Calculated properties

Task: estimate the DFT (LDA) result for Ge3Si3N8 in No. 44 (ε_biax = -1.5% in the (001) plane).
Answer: longest distance from Ge to its first shell of neighbours 1.998 Å and strain normal to the (001) plane 1.179 %

Q: What does revPBE give for olivine lithium cobalt(II) phosphate?
A: The largest spin moment on one atom is 2.489 μB.
Experimentally, LiCoPO4 (Pnma) has an ordered moment of 3.54 μB (for Co, at a low temperature, by neutron diffraction, on a single crystal).

Task: estimate the DFT (LDA) result for GeSiO4 in No. 31.
Answer: theoretical smallest direct gap 3.285 eV

Task: estimate the PBE+D3(BJ) result for Bi2O2BrI in P4mm.
Answer: shear modulus (Hill average) 23.57 GPa, Young's modulus (Hill average) 58.44 GPa, elastic constant C11 109.6 GPa, elastic constant C12 48.77 GPa and elastic constant C13 19.68 GPa